DFT results

Compound  Symmetry  measured  Method  Theoretical band gap E<sub>g</sub> [eV]
MgZn<sub>2</sub>O<sub>3</sub>  P-4m2, #115  MgZn2O3 (alloy, P63mc): band gap = 3.99 eV (film, optical transmission)  evGW0@PBEsol  3.24